Relaxed structures from a DFT study of interstitial As in ZrSiO4 (I41/amd)

They can include metastable forms and reference structures, such as a clean host or a free molecule. Learned potentials proposed many of the starting structures, and made any amorphous part.

A periodic cell (AsO168Si42Zr42, charge -2, atomic moments summing to 0.8 μB), relaxed in r2SCAN with forces of up to 0.14 eV/Å left:
253
Lattice="-13.2452 0 5.988 -6.6226 -13.2452 0 3.3113 3.3113 14.9701" pbc="T T T"
O -4.522 -8.287 0.311
Si -3.311 -4.986 0.74
O -6.623 -10.374 1.137
O -3.309 -6.21 1.807
O -3.345 -3.786 1.82
Si -6.603 -11.628 2.218
Si -6.616 -4.976 2.243
Zr -3.366 -1.67 2.235
O -1.106 -2.29 2.58
O -5.479 -1.719 2.626
O -7.823 -8.256 2.689
O -5.389 -8.291 2.667
As -1.47 -0.026 2.925
O -7.836 -4.963 3.314
O -5.4 -4.966 3.319
O -12.081 -11.527 3.354
O -7.705 -11.026 3.42
Zr -9.97 -11.607 3.742
Zr -9.922 -4.975 3.737
Zr -3.296 -4.953 3.728
Si -6.651 -1.657 3.743
Si -6.596 -8.275 3.756
O -9.948 -9.481 4.165
O -9.923 -7.054 4.169
O -3.311 -7.052 4.168
O -9.938 -2.881 4.158
O -3.33 -2.877 4.178
O -3.784 -0.446 4.259
O -13.26 -9.488 4.823
O -13.232 -7.061 4.809
O -6.611 -7.029 4.806
O -6.637 -2.874 4.82
O -6.655 -0.44 4.819
O -6.494 -9.423 4.902
Zr -13.235 -11.587 5.234
Zr -6.602 -11.567 5.24
Si -9.928 -8.275 5.239
Zr -13.221 -4.974 5.235
Zr -6.609 -4.957 5.242
Si -9.945 -1.666 5.238
Si -3.406 -1.651 5.25
O -17.694 -11.468 5.587
O -11.119 -4.999 5.639
O -15.301 -11.595 5.67
O -8.71 -11.642 5.668
O -11.166 -11.524 5.698
O -8.694 -4.963 5.665
O -4.523 -4.958 5.672
O -2.082 -4.97 5.657
O -15.33 -8.277 6.309
O -11.143 -8.273 6.319
O -8.704 -8.271 6.31
O -4.499 -8.244 6.341
O -11.158 -1.7 6.309
O -8.724 -1.66 6.309
O -2.13 -1.583 6.272
O -4.562 -1.771 6.393
Si -16.537 -11.574 6.724
Si -9.927 -11.59 6.738
Zr -13.241 -8.281 6.736
Zr -6.602 -8.261 6.742
Si -9.918 -4.966 6.731
Si -3.296 -4.964 6.734
Zr -13.25 -1.666 6.759
Zr -6.644 -1.651 6.754
O -19.439 -12.715 6.963
O -13.11 -3.819 7.07
O -13.251 -10.363 7.172
O -6.63 -10.356 7.172
O -13.238 -6.212 7.171
O -6.609 -6.177 7.167
O -6.632 -3.741 7.172
O -6.603 0.435 7.171
O -0.014 0.446 7.203
O -16.538 -10.365 7.811
O -9.897 -10.369 7.813
O -9.923 -6.184 7.807
O -3.296 -6.183 7.81
O -9.923 -3.752 7.81
O -3.274 -3.756 7.818
O -9.918 0.44 7.787
O -3.341 0.441 7.82
Si -13.244 -11.586 8.235
Si -6.632 -11.574 8.244
Zr -16.547 -8.281 8.235
Zr -9.928 -8.277 8.229
Zr -3.306 -8.271 8.239
Si -13.225 -4.963 8.219
Si -6.617 -4.96 8.239
Zr -3.316 -1.657 8.229
Zr -9.963 -1.646 8.231
O -14.459 -8.279 8.663
O -12.017 -8.283 8.661
O -7.843 -8.269 8.666
O -5.398 -8.274 8.668
O -5.406 -1.652 8.687
O -1.233 -1.656 8.661
O -12.007 -1.633 8.671
O -7.85 -1.649 8.667
O -18.612 -11.609 9.306
O -14.46 -11.594 9.311
O -12.026 -11.575 9.31
O -14.452 -4.996 9.287
O -12.017 -4.951 9.31
O -7.834 -4.969 9.313
O -5.393 -4.958 9.306
O -1.225 1.674 9.322
O 1.216 1.679 9.31
Zr -16.568 -11.592 9.733
Si -13.238 -8.27 9.732
Si -6.623 -8.273 9.735
Zr -9.928 -4.96 9.729
Zr -3.298 -4.962 9.728
Si -6.632 -1.651 9.741
Si -0.008 -1.654 9.723
Zr -3.316 1.656 9.73
Si -13.265 -1.609 9.752
O -9.944 -9.498 10.148
O -9.941 -7.055 10.149
O -16.543 -9.489 10.162
O -3.315 -7.055 10.155
O -9.92 -2.876 10.159
O -3.305 -2.876 10.156
O -9.921 -0.432 10.179
O -3.314 -0.431 10.16
O -13.241 -9.492 10.804
O -6.623 -9.495 10.803
O -13.232 -7.053 10.804
O -6.618 -7.05 10.802
O -13.247 -2.858 10.848
O -6.628 -2.874 10.811
O -6.62 -0.431 10.812
O -0.008 -0.432 10.793
O -12.89 -0.5 10.995
Zr -13.249 -11.585 11.226
Si -16.546 -8.267 11.231
Si -9.937 -8.277 11.217
Si -3.32 -8.276 11.23
Zr -6.612 -4.965 11.231
Zr -13.241 -4.934 11.221
Si -9.919 -1.663 11.24
Si -3.308 -1.655 11.225
Zr -0.009 1.658 11.226
O -4.519 -4.952 11.643
O -2.081 -4.961 11.649
O 2.08 1.642 11.638
O -15.323 -11.586 11.665
O -17.76 -11.543 11.667
O -11.144 -4.957 11.653
O -8.703 -4.972 11.657
O -2.102 1.645 11.653
O -4.538 1.662 11.652
O -15.322 -8.273 12.3
O -11.154 -8.282 12.293
O -8.714 -8.284 12.274
O -4.546 -8.274 12.29
O -4.528 -1.662 12.296
O -2.087 -1.652 12.294
O -8.681 -1.648 12.296
O -11.082 -1.745 12.37
Si -16.545 -11.577 12.732
Zr -13.241 -8.268 12.72
Zr -6.619 -8.277 12.729
Si -9.926 -4.97 12.725
Si -3.303 -4.959 12.72
Zr -6.614 -1.654 12.731
Zr 0.008 -1.655 12.715
Zr -13.219 -1.641 12.718
Si -3.319 1.649 12.725
O -6.663 -10.378 13.142
O -6.581 -6.177 13.139
O 0.012 0.431 13.13
O -13.247 -10.366 13.151
O -13.238 -6.19 13.151
O -13.241 -3.755 13.156
O -6.613 -3.747 13.156
O -6.619 0.438 13.153
O -16.541 -10.362 13.81
O -9.934 -10.374 13.792
O -9.948 -6.194 13.788
O -3.31 -6.176 13.786
O -9.896 -3.766 13.814
O -3.305 -3.74 13.79
O -9.935 0.44 13.796
O -3.337 0.424 13.787
Zr -9.942 -8.283 14.207
Zr -3.273 -8.286 14.226
Si -13.234 -4.971 14.222
Si -6.605 -4.971 14.226
Zr -9.924 -1.667 14.224
Zr -3.307 -1.664 14.222
Si -0.013 1.644 14.213
Si -6.627 1.658 14.222
O -14.468 -8.275 14.646
O -12.035 -8.276 14.64
O -7.865 -8.161 14.564
O -7.833 -1.66 14.647
O -5.399 -1.666 14.646
O -1.213 -1.669 14.629
O -5.431 -8.365 14.685
O -12.018 -1.657 14.662
O -14.452 -4.977 15.299
O -12.013 -4.967 15.294
O -7.828 -4.987 15.292
O -5.389 -4.965 15.301
O -1.254 1.576 15.253
O -7.85 1.653 15.29
O -5.413 1.654 15.295
O 1.203 1.662 15.279
Si -13.249 -8.28 15.718
Si -6.709 -8.296 15.706
Zr -9.916 -4.974 15.717
Zr -3.301 -4.994 15.721
Si -6.616 -1.667 15.722
Zr -3.324 1.645 15.722
Zr -9.941 1.654 15.721
O -16.563 -9.497 16.145
O -9.967 -9.496 16.132
O -9.938 -7.062 16.133
O -9.922 -2.88 16.144
O -3.294 -2.885 16.143
O -3.331 -0.456 16.127
O -9.931 -0.437 16.14
O -7.116 -9.498 16.689
O -13.258 -9.505 16.781
O -13.244 -7.054 16.78
O -6.616 -7.074 16.781
O -13.249 -2.874 16.787
O -6.615 -2.886 16.791
O -6.621 -0.441 16.785
Si -9.945 -8.28 17.211
Zr -13.23 -4.965 17.211
Zr -6.598 -4.994 17.227
Si -9.929 -1.656 17.211
Zr -6.639 1.654 17.216
O -11.139 -4.96 17.632
O -8.705 -4.972 17.636
O -8.73 1.644 17.633
O -4.573 1.662 17.652
O -15.334 -8.276 18.27
O -11.176 -8.285 18.27
O -11.153 -1.66 18.275
O -8.707 -1.654 18.279
Zr -13.238 -8.269 18.706
Si -9.923 -4.969 18.71
Si -9.952 1.648 18.709
O -13.206 -6.163 19.108
O -13.237 -3.74 19.135
O -6.649 2.873 19.143
O -9.947 0.428 19.775
O -9.967 2.873 19.752
Si -13.233 -4.964 20.203
O -12.018 -1.66 20.632

A periodic cell (AsO168Si42Zr42, atomic moments summing to 0.7 μB), relaxed in r2SCAN:
253
Lattice="-13.2452 0 5.988 -6.6226 -13.2452 0 3.3113 3.3113 14.9701" pbc="T T T"
O -4.528 -8.284 0.309
Si -3.312 -4.961 0.745
O -6.685 -10.348 1.126
O -6.728 -12.805 1.317
O -9.943 -12.809 1.82
O -3.314 -6.18 1.818
O -3.309 -3.742 1.817
Si -6.621 -4.958 2.248
Zr -3.331 -1.651 2.249
Si -6.751 -11.455 2.291
O -7.84 -8.284 2.673
O -5.407 -8.287 2.673
O -1.259 -1.694 2.679
O -5.412 -1.648 2.673
O -12.037 -11.591 3.315
O -7.841 -4.967 3.317
O -5.401 -4.96 3.317
O -7.942 -11.513 3.354
O -5.543 -11.34 3.395
Zr -9.931 -4.979 3.734
Zr -3.313 -4.96 3.743
Si -6.63 -1.653 3.747
Zr -9.983 -11.589 3.763
Si -6.625 -8.271 3.753
O -9.901 -2.894 4.124
O -9.95 -9.501 4.17
O -9.936 -7.067 4.17
O -3.317 -7.05 4.169
O -3.318 -2.875 4.174
O -3.328 -0.436 4.17
O 0.04 -0.445 4.745
O -13.236 -9.504 4.806
O -13.242 -7.069 4.808
O -6.618 -7.042 4.812
O -6.616 -2.877 4.811
O -6.637 -0.436 4.823
O -6.665 -9.464 4.859
Zr -13.25 -11.591 5.233
Si -9.941 -8.286 5.244
Zr -13.253 -4.998 5.224
Zr -6.623 -4.963 5.243
Si -9.927 -1.708 5.23
Si -3.314 -1.654 5.244
Zr -6.64 -11.576 5.26
O -17.712 -11.335 5.515
O -15.316 -11.478 5.578
O -11.161 -11.588 5.676
O -8.723 -11.606 5.683
O -11.161 -4.983 5.664
O -8.719 -4.986 5.662
O -4.532 -4.968 5.664
O -2.094 -4.976 5.666
O -15.335 -8.261 6.303
O -11.161 -8.294 6.315
O -8.724 -8.283 6.32
O -4.535 -8.272 6.315
O -11.174 -1.859 6.259
O -8.709 -1.749 6.305
O -4.53 -1.661 6.316
O -2.09 -1.633 6.312
Si -9.94 -11.599 6.749
Si -16.509 -11.488 6.687
Zr -13.247 -8.298 6.737
Zr -6.632 -8.275 6.743
Si -9.939 -5.011 6.732
Si -3.314 -4.969 6.737
Zr -6.614 -1.66 6.744
Zr -13.285 -1.783 6.756
O -13.313 -3.825 7.123
O -13.251 -10.379 7.166
O -6.611 -10.378 7.169
O -13.238 -6.226 7.164
O -6.63 -6.191 7.164
O -6.613 -3.756 7.158
O -6.587 0.432 7.175
O 0.016 0.429 7.154
O -9.26 0.48 7.736
O -9.93 -10.379 7.817
O -16.468 -10.319 7.824
O -9.942 -6.227 7.805
O -3.316 -6.188 7.809
O -9.927 -3.819 7.832
O -3.304 -3.748 7.807
As -11.237 0.301 7.758
O -3.311 0.428 7.818
Si -13.223 -11.592 8.247
Zr -16.552 -8.259 8.237
Zr -9.938 -8.299 8.239
Zr -3.316 -8.281 8.229
Si -13.252 -5.012 8.238
Si -6.623 -4.971 8.236
Zr -3.296 -1.656 8.234
Si 0.013 1.644 8.236
Zr -9.856 -1.772 8.263
O -14.463 -8.28 8.668
O -12.024 -8.301 8.666
O -7.845 -8.287 8.665
O -5.406 -8.283 8.659
O -12.103 -2.027 8.673
O -7.782 -1.722 8.659
O -5.366 -1.659 8.669
O -1.205 -1.651 8.654
O -11.992 -11.595 9.308
O -14.47 -4.984 9.307
O -12.033 -4.99 9.308
O -7.841 -4.979 9.312
O -5.402 -4.969 9.305
O -1.207 1.645 9.306
O 1.23 1.645 9.312
O -14.394 -11.516 9.38
Zr -16.477 -11.549 9.746
Si -13.242 -8.289 9.738
Si -6.623 -8.284 9.733
Zr -9.936 -4.997 9.736
Zr -3.309 -4.965 9.726
Si -13.278 -1.737 9.738
Si -6.581 -1.669 9.742
Si 0.014 -1.65 9.726
Zr -3.295 1.647 9.736
O -3.324 -7.058 10.148
O -9.877 -0.444 10.149
O -16.551 -9.486 10.169
O -9.926 -9.51 10.166
O -9.936 -7.072 10.16
O -9.891 -2.898 10.177
O -3.294 -2.876 10.157
O -3.291 -0.437 10.161
O -13.227 -9.495 10.826
O -6.618 -9.503 10.806
O -13.245 -7.066 10.807
O -6.617 -7.067 10.808
O -6.594 -2.883 10.818
O -6.606 -0.44 10.804
O 0.016 -0.432 10.8
O -13.332 -2.896 10.869
Si -16.559 -8.264 11.235
Si -9.933 -8.289 11.233
Si -3.323 -8.282 11.209
Zr -13.25 -4.982 11.241
Zr -6.621 -4.974 11.229
Si -9.913 -1.655 11.228
Si -3.299 -1.657 11.229
Zr -6.593 1.657 11.244
Zr 0.013 1.655 11.232
O -17.764 -11.605 11.635
O -4.529 -4.954 11.644
O -2.088 -4.958 11.643
O -15.325 -11.591 11.666
O -11.153 -4.968 11.651
O -8.711 -4.985 11.656
O -4.512 1.651 11.658
O -2.074 1.655 11.66
O 2.1 1.693 11.673
O -15.338 -8.271 12.304
O -11.15 -8.281 12.307
O -8.711 -8.281 12.302
O -4.528 -8.283 12.304
O -11.147 -1.661 12.284
O -8.703 -1.656 12.31
O -4.519 -1.653 12.301
O -2.082 -1.651 12.303
Zr -13.243 -8.285 12.729
Zr -6.627 -8.282 12.728
Si -9.933 -4.969 12.724
Si -3.308 -4.949 12.71
Zr -13.238 -1.663 12.722
Zr -6.612 -1.662 12.728
Zr 0.003 -1.65 12.72
Si -9.937 1.649 12.725
Si -3.295 1.657 12.729
O -6.62 -3.753 13.15
O -13.24 -10.376 13.159
O -6.62 -10.369 13.156
O -13.243 -6.192 13.152
O -6.608 -6.193 13.155
O -13.235 -3.751 13.165
O -6.616 0.429 13.158
O 0.006 0.438 13.151
O -16.563 -10.374 13.794
O -9.927 -10.368 13.798
O -9.935 -6.187 13.796
O -3.326 -6.173 13.774
O -9.931 -3.747 13.793
O -3.304 -3.738 13.793
O -9.933 0.432 13.8
O -3.304 0.439 13.801
Zr -9.932 -8.276 14.22
Zr -3.301 -8.241 14.175
Si -13.241 -4.973 14.227
Si -6.617 -4.969 14.223
Zr -9.925 -1.657 14.218
Zr -3.305 -1.645 14.22
Si -6.622 1.649 14.229
Si -0.006 1.655 14.223
O -14.469 -8.288 14.644
O -12.025 -8.285 14.647
O -7.835 -8.279 14.639
O -5.391 -8.291 14.648
O -12.013 -1.653 14.641
O -7.837 -1.666 14.646
O -5.396 -1.665 14.646
O -1.223 -1.642 14.649
O -14.464 -4.973 15.293
O -12.019 -4.973 15.294
O -7.838 -4.969 15.292
O -5.397 -4.959 15.294
O 1.215 1.649 15.296
O -7.844 1.651 15.299
O -5.402 1.653 15.3
O -1.224 1.656 15.295
Si -13.249 -8.287 15.714
Si -6.62 -8.28 15.717
Zr -9.928 -4.964 15.714
Zr -3.308 -4.938 15.709
Si -6.618 -1.662 15.716
Zr -9.929 1.655 15.725
Zr -3.315 1.66 15.72
O -16.571 -9.501 16.13
O -9.922 -9.497 16.131
O -9.924 -7.056 16.134
O -9.925 -2.871 16.136
O -3.306 -2.867 16.146
O -9.932 -0.43 16.149
O -3.313 -0.429 16.146
O -13.252 -9.506 16.788
O -13.251 -7.058 16.775
O -6.633 -7.055 16.782
O -13.237 -2.869 16.785
O -6.616 -2.88 16.792
O -6.624 -0.44 16.78
Si -9.934 -8.278 17.201
Zr -13.237 -4.956 17.207
Zr -6.621 -4.974 17.216
Si -9.929 -1.655 17.212
Zr -6.623 1.654 17.222
O -11.141 -4.956 17.626
O -8.708 -4.969 17.635
O -4.534 1.668 17.642
O -8.711 1.663 17.662
O -15.35 -8.292 18.262
O -11.152 -8.287 18.261
O -11.15 -1.666 18.282
O -8.712 -1.657 18.286
Zr -13.236 -8.247 18.683
Si -9.929 -4.974 18.704
Si -9.927 1.677 18.739
O -13.201 -6.132 19.078
O -13.253 -3.72 19.135
O -6.633 2.874 19.183
O -9.975 0.428 19.783
O -9.895 2.879 19.847
Si -13.238 -4.95 20.194
O -12.032 -1.668 20.626

A periodic cell (AsO168Si42Zr42, charge +4, atomic moments summing to 0.9 μB), relaxed in r2SCAN:
253
Lattice="-13.2452 0 5.988 -6.6226 -13.2452 0 3.3113 3.3113 14.9701" pbc="T T T"
O -4.556 -8.198 0.382
Si -3.314 -4.971 0.729
O -6.762 -12.859 1.08
O -6.43 -10.292 1.078
O -9.516 -12.768 1.782
O -3.311 -6.173 1.832
O -3.321 -3.766 1.824
Si -5.353 -10.299 2.244
Si -6.612 -4.947 2.242
Zr -3.401 -1.771 2.226
As -7.75 -12.782 2.466
O -7.84 -8.255 2.617
O -1.207 -1.697 2.678
O -5.408 -1.619 2.674
O -5.414 -8.697 2.769
O -12.048 -11.636 3.313
O -7.941 -11.307 3.335
O -7.832 -4.957 3.309
O -5.386 -4.944 3.306
O -5.359 -11.412 3.384
Zr -9.932 -4.938 3.733
Si -6.641 -1.64 3.746
Si -6.739 -8.306 3.783
Zr -3.315 -4.955 3.78
Zr -10.082 -11.453 3.874
O -3.338 -7.087 4.138
O -3.272 -0.39 4.105
O -9.947 -9.437 4.199
O -9.924 -7.026 4.154
O -9.921 -2.865 4.162
O -3.321 -2.842 4.151
O -6.561 -7.05 4.75
O 0.026 -0.392 4.724
O -13.234 -9.522 4.818
O -13.264 -7.091 4.823
O -6.61 -2.863 4.808
O -6.642 -0.42 4.817
O -6.755 -9.498 4.868
Zr -13.242 -5.019 5.22
Zr -6.63 -4.946 5.225
Si -9.896 -1.643 5.223
Si -3.293 -1.601 5.216
Zr -13.298 -11.596 5.274
Zr -6.619 -11.556 5.31
Si -9.926 -8.205 5.263
O -17.825 -11.756 5.638
O -4.532 -4.96 5.647
O -2.103 -4.964 5.648
O -8.74 -11.579 5.68
O -15.371 -11.521 5.726
O -11.181 -11.55 5.707
O -11.16 -4.972 5.662
O -8.716 -4.966 5.655
O -15.361 -8.321 6.337
O -4.543 -8.336 6.269
O -11.147 -8.246 6.32
O -8.701 -8.22 6.32
O -11.125 -1.633 6.29
O -8.698 -1.641 6.317
O -4.518 -1.598 6.281
O -2.069 -1.618 6.279
Zr -13.179 -1.788 6.628
Si -16.622 -11.704 6.7
Zr -13.206 -8.293 6.724
Si -9.936 -4.974 6.729
Si -3.318 -4.962 6.731
Zr -6.602 -1.655 6.737
Si -9.939 -11.574 6.777
Zr -6.616 -8.26 6.766
O -6.627 -6.178 7.13
O -6.629 -3.741 7.143
O -0.006 0.439 7.145
O -13.252 -10.366 7.173
O -6.613 -10.381 7.171
O -13.264 -6.219 7.162
O -13.25 -3.786 7.152
O -6.643 0.445 7.167
O -16.991 -10.375 7.713
O -9.93 -10.349 7.827
O -9.939 -6.184 7.812
O -3.325 -6.19 7.786
O -9.941 -3.747 7.794
O -3.318 -3.734 7.789
O -3.321 0.445 7.823
O -9.92 0.449 7.87
Si -13.238 -11.586 8.244
Zr -3.306 -8.28 8.219
Zr -16.42 -8.159 8.231
Si -13.253 -5.004 8.236
Si -6.634 -4.963 8.215
Zr -9.898 -1.7 8.23
Zr -3.309 -1.646 8.231
Si 0.004 1.641 8.248
Zr -9.917 -8.266 8.256
O -5.4 -8.277 8.644
O -12.018 -1.681 8.612
O -5.402 -1.644 8.643
O -14.435 -8.293 8.654
O -12.011 -8.288 8.656
O -7.828 -8.281 8.656
O -7.839 -1.653 8.66
O -1.219 -1.654 8.655
O -12.028 -11.594 9.318
O -14.486 -11.546 9.29
O -14.482 -4.972 9.297
O -12.036 -4.98 9.304
O -7.854 -4.967 9.288
O -5.416 -4.967 9.282
O -1.217 1.646 9.311
O 1.224 1.638 9.309
Zr -9.921 -11.583 9.745
Si -13.209 -8.294 9.741
Si -6.611 -8.283 9.731
Zr -9.941 -4.987 9.73
Zr -3.33 -4.959 9.703
Si -13.162 -1.705 9.747
Si -0.004 -1.658 9.739
Si -6.613 -1.649 9.728
Zr -16.468 -11.696 9.867
O -16.491 -9.526 10.098
O -3.323 -7.054 10.133
O -9.948 -2.897 10.146
O -3.321 -2.865 10.142
O -9.922 -9.496 10.17
O -9.927 -7.066 10.164
O -9.947 -0.48 10.181
O -3.305 -0.427 10.151
O -13.236 -9.512 10.804
O -6.615 -9.5 10.805
O -13.248 -7.068 10.796
O -6.622 -7.063 10.8
O -13.221 -2.887 10.818
O -6.618 -2.868 10.796
O -6.635 -0.423 10.793
O -0.001 -0.441 10.813
Si -16.552 -8.322 11.206
Si -9.93 -8.281 11.245
Si -3.325 -8.274 11.196
Zr -13.241 -4.993 11.235
Zr -6.646 -4.961 11.202
Si -3.314 -1.649 11.218
Zr 0.01 1.65 11.231
Zr -6.576 1.653 11.249
Si -9.941 -1.709 11.25
O -8.73 -4.966 11.643
O -4.56 -4.959 11.615
O -2.109 -4.941 11.627
O 2.097 1.637 11.644
O -17.759 -11.611 11.684
O -15.324 -11.633 11.685
O -11.165 -4.983 11.653
O -4.512 1.664 11.66
O -2.073 1.675 11.662
O -15.34 -8.292 12.279
O -11.155 -8.278 12.31
O -8.714 -8.28 12.326
O -4.534 -8.28 12.287
O -11.172 -1.67 12.303
O -8.72 -1.683 12.308
O -2.098 -1.652 12.301
O -4.532 -1.631 12.294
Zr -13.247 -8.283 12.726
Zr -6.634 -8.274 12.7
Si -9.944 -4.977 12.724
Si -3.34 -4.945 12.667
Zr -6.625 -1.658 12.717
Zr -0.002 -1.658 12.719
Si -3.29 1.677 12.729
Zr -13.245 -1.677 12.759
Si -9.922 1.635 12.77
O -13.241 -10.374 13.147
O -13.258 -6.191 13.14
O -6.686 -6.192 13.139
O -13.261 -3.755 13.15
O -6.643 -3.745 13.134
O -6.605 0.434 13.147
O -6.569 -10.353 13.172
O -0.008 0.438 13.162
O -16.544 -10.377 13.807
O -9.929 -10.36 13.812
O -9.932 -6.194 13.803
O -3.332 -6.156 13.75
O -9.954 -3.758 13.797
O -3.361 -3.726 13.756
O -9.929 0.415 13.823
O -3.294 0.458 13.802
Zr -9.947 -8.274 14.236
Zr -3.323 -8.263 14.151
Si -13.263 -4.976 14.221
Si -6.688 -4.964 14.194
Zr -9.93 -1.674 14.239
Zr -3.314 -1.609 14.196
Si -6.625 1.652 14.219
Si 0.024 1.661 14.226
O -14.469 -8.274 14.634
O -12.03 -8.272 14.647
O -5.367 -8.106 14.641
O -12.033 -1.658 14.65
O -7.836 -1.653 14.641
O -5.387 -1.659 14.647
O -1.227 -1.658 14.647
O -7.826 -8.36 14.706
O -14.482 -4.973 15.289
O -12.047 -4.976 15.297
O -7.874 -4.953 15.3
O -5.457 -4.985 15.265
O 1.234 1.601 15.316
O -7.839 1.652 15.292
O -5.404 1.658 15.292
O -1.197 1.699 15.32
Zr -3.419 -4.87 15.572
Si -13.255 -8.271 15.711
Si -6.582 -8.161 15.691
Zr -9.971 -4.971 15.715
Si -6.617 -1.642 15.708
Zr -9.928 1.644 15.724
Zr -3.34 1.67 15.71
O -16.561 -9.5 16.13
O -9.944 -2.89 16.145
O -3.298 -0.425 16.133
O -9.97 -9.501 16.159
O -9.944 -7.062 16.157
O -3.27 -2.884 16.163
O -9.928 -0.449 16.154
O -13.253 -9.489 16.787
O -13.259 -7.058 16.797
O -6.721 -7.044 16.837
O -13.253 -2.878 16.798
O -6.614 -2.866 16.778
O -6.618 -0.43 16.788
Si -9.977 -8.28 17.222
Zr -13.269 -4.963 17.215
Zr -6.677 -4.914 17.209
Si -9.935 -1.671 17.218
Zr -6.621 1.66 17.202
O -8.731 -4.968 17.649
O -8.7 1.658 17.63
O -4.53 1.652 17.632
O -11.181 -4.996 17.652
O -15.357 -8.264 18.271
O -11.175 -8.262 18.32
O -11.151 -1.676 18.298
O -8.713 -1.686 18.289
Zr -13.27 -8.276 18.679
Si -9.958 -4.992 18.711
Si -9.924 1.647 18.685
O -6.577 2.89 19.128
O -13.328 -6.203 19.18
O -13.253 -3.754 19.153
O -9.903 0.412 19.755
O -9.935 2.857 19.767
Si -13.289 -4.965 20.23
O -12.02 -1.664 20.641
